crystal	space group	system	method	result	experiment
BaP₃	#14	-	DFT-r2SCAN	theoretical band gap 1.7 eV	-
CdI2-type SiS₂	-	-	r2SCAN+rVV10	density 2.79 g/cm³; energy above competing phases 98 meV/atom; cohesive energy 4.31 eV/atom	SiS2 (Ibam): cohesive energy 4.21 eV per atom (heats of formation); SiS2 (orthorhombic, Ibam): density 2.02 g/cm³
Na4Sn3S8	C2/c	-	r2SCAN+rVV10	volume 24 Å³/atom	-
TiPN₃	#15	NM calculation	DFT-r2SCAN	bulk modulus 215 GPa	-
Zn₂TeSe	#160	-	r2SCAN+rVV10	shear modulus 27 GPa; Young's modulus 70 GPa	-
BeNaAs	#194	-	r2SCAN+rVV10	volume 18 Å³/atom	volume 18.85 Å³/atom (diffraction)
Sn₃ZnZr₅	#193	(112̄2) facet	DFT-r2SCAN	work function 3.9 eV	-
SnGa₂MgN₄	#121	-	AFQMC on cohesion (against r2SCAN)	correction by AFQMC to the cohesive energy 0.08 eV per atom	-
Ruddlesden-Popper Sr3Fe2O6	I4/mmm	-	PBEsol+DMFT at 600 K	share of one kind of magnetic ion in the states at the poorer edge of the gap by DMFT 45 %	-
SrSiN₂	#14	-	derived from r2SCAN and from AFQMC on cohesion (with the RPA's size correction)	cohesive energy per volume by AFQMC 0.392 eV/Å³	-
GaInZnS₄	#82	-	DFT-HSE06	theoretical least direct gap 3.05 eV	-
PtC8S4F12	P21/c	(011) surface	r2SCAN+D4	surface energy 0.1 J/m2	-